1. Lu2InN3 (P-3m1): PET-MAD-S 1.6 (machine-learned potential) (remark: without LO-TO splitting) highest Γ-point phonon frequency 583 cm^-1
2. SbCuS2 (P3m1): DFT-PBEsol density 5.179 g/cc, avg. NN distance rNN 2.377 Å, lattice parameter a 3.855 Å, c-axis lattice parameter 6.214 Å, average distance from the Sb site to its 6 nearest neighbors 2.769 Å; vs experiment: SbCuS2 (chalcostibite, Pnma): density = 5.011 g/cm³ (calculated from X-ray cell)
3. GaAlN2 (P4/mmm): PET-OMat-S (machine-learned potential) lattice thermal conductivity at 300 K, averaged over x, y and z 18.17 W m-1 K-1, lattice thermal conductivity κ⊥ (normal to c) at 300 K 19.30 W m-1 K-1, c-axis κ_lat at 300 K 15.92 W m-1 K-1, orientation-averaged phonon thermal conductivity at 300 K for isotopically pure material 18.28 W m-1 K-1
4. K (potassium) (Im-3m), uniaxial [110] strain of +1%: MACE-MPA-0 (machine-learned potential) mean atomic volume 75.0 Å^3/atom; vs experiment: unstrained K (Im-3m): volume = 71.77 Å³/atom (66 K, diffraction)
5. B2PSb (P-4m2): DFT-PBEsol lowest zone-center optical phonon frequency (negative if imaginary) 200.4 cm^-1, lattice thermal conductivity at 300 K, averaged over x, y and z 189.0 W m-1 K-1, lattice thermal conductivity κ⊥ (normal to c) at 300 K 215.1 W m-1 K-1, c-axis κ_lat at 300 K 136.8 W m-1 K-1, orientation-averaged phonon thermal conductivity at 300 K for isotopically pure material 247.3 W m-1 K-1
6. ordered Sc0.5Ga0.5N (R-3m): DFT-PBEsol (remark: doubtful) mh* (harmonic average over directions) 0.684 m_0
7. B2 YAg: DFT-PBEsol N(E) within ~0.4 eV of EF 0.817 states/eV per atom, frequency of the highest optical mode at Γ in the computed cell 152.4 cm^-1
8. Cu3AgO2 (R-3m): DFT-PBEsol arithmetic mean of the Voigt and Reuss shear moduli 10.69 GPa, VRH Young's modulus 30.83 GPa, frequency of the highest optical mode at Γ in the computed cell 629.1 cm^-1, ν_VRH 0.442, polycrystalline longitudinal sound velocity 3.939 km s⁻¹, vt (polycrystal) 1.268 km s⁻¹
9. LaPdPb2 (P4/mmm): DFT-PBEsol N(E) within ~0.4 eV of EF 0.609 states/eV per atom, arithmetic mean of the Voigt and Reuss shear moduli 26.46 GPa, VRH Young's modulus 70.80 GPa, frequency of the highest optical mode at Γ in the computed cell 149.9 cm^-1, ν_VRH 0.338, polycrystalline longitudinal sound velocity 3.147 km s⁻¹
10. rutile ruthenium dioxide, uniaxial [110] strain of -0.5%: DFT-PBE mean atomic volume 10.6 Å^3/atom; vs experiment: unstrained RuO2 (P42/mnm): volume = 10.45 Å³/atom (diffraction)
11. stishovite (SiO2) (P42/mnm), -2.4% uniaxial strain along [110]: PET-OMAD-S (machine-learned potential) lattice thermal conductivity at 300 K, averaged over x, y and z 94.46 W m-1 K-1, lattice thermal conductivity κ⊥ (normal to c) at 300 K 80.45 W m-1 K-1, c-axis κ_lat at 300 K 122.5 W m-1 K-1, orientation-averaged phonon thermal conductivity at 300 K for isotopically pure material 96.74 W m-1 K-1; vs experiment: unstrained SiO2 (P42/mnm): thermal conductivity = 80 W/(m K) (single crystal, 295 K, time-domain thermoreflectance)
12. ordered Mg3Sb0.5As1.5 (Cm): DFT-PBEsol (remark: doubtful) static k value 27.3
13. rock-salt sodium bromide (Fm-3m), under biaxial strain of -0.5% in the (110) plane: DFT (r2SCAN) mh* (harmonic average over directions) 1.035 m_0, energy difference ΔE with respect to the unstrained lattice 0.215 meV atom⁻¹, average in-plane normal stress (+ tensile, − compressive) -0.223 GPa
14. Ti (titanium) (P6/mmm), under biaxial strain of -1% in the (0001) plane: GFN1-xTB (tight binding) lowest zone-center optical phonon frequency (negative if imaginary) -56.45 cm^-1
15. Pt2CuAg (P4/mmm): EAM (force field) (remark: without LO-TO splitting) highest Γ-point phonon frequency 216 cm^-1
16. AlSb (aluminum antimonide) (F-43m), +3% strain along the [110] axis, no transverse cell relaxation: SevenNet-0 (machine-learned potential) energy difference ΔE with respect to the unstrained lattice 6.012 meV atom⁻¹, uniaxial normal stress (compression negative) 2.086 GPa
17. SrTl (Pm-3m): DFT-PBE c44 20.63 GPa, ν_VRH 0.240, polycrystalline longitudinal sound velocity 2.553 km s⁻¹, vt (polycrystal) 1.493 km s⁻¹, elastic Debye temperature θD 150.3 K
18. c-boron nitride, under 20 GPa pressure: PET-OMAD-S (machine-learned potential) arithmetic mean of the Voigt and Reuss shear moduli 359.3 GPa, VRH Young's modulus 849.2 GPa, c11 796.8 GPa, c12 268.8 GPa, c44 441.7 GPa, ν_VRH 0.182; vs experiment: BN (F-43m) at ambient pressure: C44 = 480 GPa; BN (cubic (c-BN), F-43m) at ambient pressure: C11 = 820 GPa, C12 = 190 GPa; BN (cubic, F-43m) at ambient pressure: shear modulus = 409 GPa (isotropic average), Young's modulus = 900 GPa (polycrystal, sintered), Poisson's ratio = 0.12 (polycrystal, 298 K)
19. wurtzite ZnO (P63mc), +1.5% biaxial strain in the (0001) plane: PBE0@PBE computed min. direct gap 3.326 eV; vs experiment: unstrained ZnO (P63mc): band gap = 3.28 eV (powder, 300 K, photoluminescence)
20. wurtzite zinc sulfide, under biaxial strain of +3% in the (0001) plane: PET-OMat-S (machine-learned potential) lattice thermal conductivity at 300 K, averaged over x, y and z 18.63 W m-1 K-1, lattice thermal conductivity κ⊥ (normal to c) at 300 K 18.03 W m-1 K-1, c-axis κ_lat at 300 K 19.83 W m-1 K-1, orientation-averaged phonon thermal conductivity at 300 K for isotopically pure material 19.36 W m-1 K-1; vs experiment: unstrained ZnS (F-43m): thermal conductivity = 27 W/(m K) (m-ZnS grade); unstrained ZnS (wurtzite, P63mc): thermal conductivity = 27 W/(m K) (in the basal plane); unstrained ZnS (zincblende, F-43m): thermal conductivity = 26.4 W/(m K) (273 K, natural mineral)
21. rosiaite-type lead metaantimonate, under biaxial strain of +1% in the (0001) plane: DFT-PBEsol lattice parameter a 5.388 Å, c-axis lattice parameter 5.303 Å, density 6.810 g/cc, avg. NN distance rNN 2.078 Å, shortest center-to-vertex distance in the O coordination polyhedron 2.017 Å, first-shell O bond distance (max.) 2.017 Å; vs experiment: unstrained PbSb2O6 (PbSb2O6 type, P-31m): a = 5.3, c = 5.37 Å
22. rock-salt strontium oxide (Fm-3m), under biaxial strain of +2.25% in the (001) plane: DFT-PBEsol electron band mass 0.51 m_0; vs experiment: unstrained SrO (Fm-3m): electron mass = 0.77 m_e (polaron, Hall mobility)
23. 3C-gallium phosphide, under 1.5 GPa pressure: RPBE mh* (harmonic average over directions) 0.199 m_0; vs experiment: GaP (cubic, F-43m) at ambient pressure: hole mass = 0.6 m_e
24. rock-salt PbTe (Fm-3m), at 3 GPa: DFT (LDA) computed min. direct gap 0.389 eV; vs experiment: PbTe (rocksalt, Fm-3m) at ambient pressure: smallest direct gap = 0.32 eV (300 K, direct)
25. YScGaN3 (P3m1): mBJ computed band gap Eg 1.73 eV
26. beta-lithium antimonide, uniaxial [110] strain of +1.6%: PBE0@PBE computed min. direct gap 3.674 eV; vs experiment: Li3Sb (Fm-3m): smallest direct gap = 3.1 eV (film, optical)
27. rutile germanium dioxide, under biaxial strain of +1% in the (001) plane: PBE0 computed band gap Eg 4.23 eV; vs experiment: unstrained GeO2 (rutile, P42/mnm): band gap = 4.68 eV (10 K, optical absorption)
28. HfSiC2 (R3m): MACE-MPA-0 (machine-learned potential) lowest zone-center optical phonon frequency (negative if imaginary) 65.96 cm^-1
29. ordered Mg0.5Zn0.5O (P4/mmm): AM05+U computed min. direct gap 3.263 eV; vs experiment: Mg0.5Zn0.5O (alloy, P63mc): band gap = 4.5 eV (film)
30. rock-salt niobium carbide (Fm-3m): DFT-PBE N(E) within ~0.2 eV of EF 0.381 states/eV per atom, mean Fermi velocity ⟨vF⟩ 7.837 10⁵ m/s, isotropically averaged Drude plasma energy 7.323 eV, directionally averaged resistivity–mean free path product 7.261 10⁻¹⁶ Ω m²
31. Pd (palladium) (Fm-3m), uniaxial [001] strain of -1.2%: GFN1-xTB (tight binding) mean atomic volume 15.8 Å^3/atom; vs experiment: unstrained Pd (Fm-3m): volume = 14.75 Å³/atom (diffraction)
32. MgBe7 (P-6m2): r2SCAN+D4 (remark: doubtful: it includes the strain energy of another functional's geometry) enthalpy of mixing ΔH_mix with respect to pure P63/mmc beryllium and P63/mmc magnesium 258.2 meV atom⁻¹